Calculated properties

| formula | space group | case | method | remark | result | experimental value |
|---|---|---|---|---|---|---|
| Ir₇Cu | Fm3̄m, no. 225 | on the lattice of Pt7Cu | OFR2 | - | calculated E_gap 0.00 eV | - |
| InGaAl₂O₆ | R3m, no. 160 | - | GW (G0W0 from r²SCAN) | - | calculated lowest direct band-gap energy E_dir 4.600 eV | - |
| Rb2KPdCl2F4 | I4/m | - | DFT-r2SCAN | - | density 3.442 g/cm^3; average distance from each atom to its closest neighbor 2.405 Å; cell parameter a 6.405 Å; lattice constant c 10.90 Å; average F nearest-neighbor distance 1.979 Å; average Cl nearest-neighbor distance 2.532 Å | - |
| BaPbF6 | R-3m | - | DFT-PBEsol | - | mean atomic volume 15.7 Å^3/atom | volume = 15.08 Å³/atom (diffraction) |
| Ta₄Cr₃ | P6/mmm, no. 191 | - | PET-OMat-S (machine-learned potential) | - | G_VRH 93.18 GPa; polycrystalline Young's modulus (Hill) 245.2 GPa; elastic stiffness constant C11 351.1 GPa; elastic stiffness constant C12 160.8 GPa; elastic stiffness constant C13 152.0 GPa; elastic stiffness constant C33 366.4 GPa | - |
| ScCuSi | P6₃/mmc, no. 194 | +1.6% biaxial strain in the (0001) plane | DFT-r2SCAN | - | perpendicular strain ε_⊥ along the (0001) normal -1.811 % | - |
| AlNiPt₂ | P4/mmm, no. 123 | - | PBEsol+DMFT | - | highest long-lived on-site d-electron moment in the paramagnetic (PM) phase 0.311 Bohr magnetons; largest equal-time local magnetic moment of any d shell 1.036 Bohr magnetons; quasiparticle mass renormalization 1.683 | - |
| Al₂AsSb | P4̄m2, no. 115 | +2.4% biaxial strain in the (001) plane | DFT-r2SCAN | - | calculated E_gap 0.95 eV | - |
| SrCdH2O2F2 | Pm | - | r²SCAN+D3(BJ)-ATM | - | heat of formation -2.25 eV/atom | - |
| SnSi₂Ge₃ | Cm, no. 8 | -2% biaxial strain in the (001) plane | GFN1-xTB (tight binding) | - | softest optical mode frequency at q = 0 (negative if unstable) 45.74 cm-1 | - |
| hexagonal close-packed silver | - | - | PET-OMAD-S (machine-learned potential) | - | elastic stiffness constant C44 35.33 GPa; VRH Poisson's ratio 0.341; polycrystalline longitudinal sound velocity 3.965 km s⁻¹; transverse sound velocity v_t of the polycrystalline aggregate 1.948 km s⁻¹; Debye temperature from elastic constants 255.2 K | Ag (Fm-3m): longitudinal speed of sound = 3640 m/s, transverse speed of sound = 1.61 km/s (polycrystal, 295 K); Ag (fcc, Fm-3m): Poisson's ratio = 0.367; Ag (phase not stated): Debye temperature = 215 K (35 to 873 K, calorimetric, heat capacity Debye fit) |
| LaNi₂Ga | R3̄m, no. 166 | on the lattice of LaNi2Si | DFT-r2SCAN | - | average distance from each atom to its closest neighbor 2.530 Å; average nearest-neighbor distance at the 6-coordinate Ga site 2.358 Å | - |
| SrAg3Ga2 | P6/mmm | - | optB86b-vdW | - | heat of formation -0.25 eV/atom | - |
| Zr₂S₃Te | P3m1, no. 156 | on the lattice of Pt2S3Te | rVV10 | without LO-TO splitting | ω_max(Γ) 352 cm-1 | - |
| Mg₃Ca | P6₃/mmc, no. 194 | - | vdW-DF-cx | - | DOS near E_F (about ±0.2 eV) 0.623 states/eV per atom | - |
| HfTiTaN₃ | I4mm, no. 107 | - | MACE-MPA-0 (machine-learned potential) | - | G_VRH 116.7 GPa; polycrystalline Young's modulus (Hill) 308.7 GPa; elastic stiffness constant C11 496.5 GPa; elastic stiffness constant C12 276.3 GPa; elastic stiffness constant C13 186.2 GPa; elastic stiffness constant C33 379.2 GPa | - |
| Ca₂AlTaO₆ | Fm3̄m, no. 225 | - | DFT-r2SCAN | doubtful | hole conductivity effective mass (directional harmonic mean) 1.138 m0 | - |
| CaAg₄P₂ | Cmmm, no. 65 | at 5 GPa | DFT-r2SCAN | - | DOS near E_F (about ±0.2 eV) 0.231 states/eV per atom | - |
| PoAlGaS₄ | I4̄, no. 82 | - | DSH | - | calculated lowest direct band-gap energy E_dir 3.248 eV | - |
| SrZnAsI | R3̄m, no. 166 | - | r²SCAN+D3(BJ) | - | heat of formation -1.29 eV/atom | - |
| potassium | Im3̄m, no. 229 | - | DFT-r2SCAN | - | electron-phonon resistivity at 300 K 3.6 μΩ-cm | resistivity = 6.15 μΩ cm (DC) |
| BaCaAu₄Si₄ | Cmmm, no. 65 | - | DFT (LDA) | - | DOS near E_F (about ±0.4 eV) 0.348 states/eV per atom | - |
| Ru5PdSi4 | P4/mmm | - | SevenNet-l3i5 (machine-learned potential) | - | bulk modulus K 251 GPa | - |
| ZrVW2 | P4/mmm | on the lattice of NbVW2 | PBEsol+DMFT | - | highest long-lived on-site d-electron moment in the paramagnetic (PM) phase 0.138 Bohr magnetons; largest equal-time local magnetic moment of any d shell 1.767 Bohr magnetons; quasiparticle mass renormalization 1.057 | - |